SrAg2Si2 (I4/mmm, No. 139)
functional: PBE
mean atomic volume: 20.5 Å³ per atom
expt.: volume = 20.11 Å³/atom (diffraction)

La2Co3Cu3 (Pmmm, No. 47), biaxially strained by +1.2% in the (001) plane
functional: PET-OMat-S (machine-learned potential)
mean atomic volume: 16.2 Å³ per atom

EuSrTi2O6 (I-42m, No. 121), biaxially strained by -1% in the (100) plane
functional: MACE-MPA-0 (machine-learned potential)
mean atomic volume: 12.1 Å³ per atom

HfNbCN (C2, No. 5)
functional: PBEsol
mean atomic volume: 11.3 Å³ per atom